## LiAsF6 (Fm-3m, cubic)
HSE06 results
calculated least direct gap: 8.06 eV

## Ti2MoGe (titanium molybdenum germanide) (Fm-3m, cubic)
r2SCAN results
formation energy: -0.40 eV per atom

## Li2TlO(OH) (Amm2)
rev-vdW-DF2 results
density: 5.10 g/cm³
energy above competing phases: 24 meV/atom

## K2TeCl4 (P4/mmm)
PBE results
calculated band gap: 1.20 eV

## LaSbPo (P21/m)
r2SCAN+rVV10 results
density: 8.01 g/cm³
energy above competing phases: -84 meV/atom
cohesive energy: 4.46 eV/atom
states at Fermi level: 0.16 per eV per atom

## ThNi3Zn2 intermetallic (Cmmm, orthorhombic)
r2SCAN results
formation energy: -0.38 eV per atom

## Ba4N2IBr (R-3m, rhombohedral)
HSE06 results
calculated band gap: 1.91 eV

## 6H-CsCdCl3
r2SCAN+rVV10 results
formation energy: -1.86 eV per atom
experimental value: formation enthalpy -873 kJ/mol (6-layer polytype, powder, 298.1 K, solution calorimetry)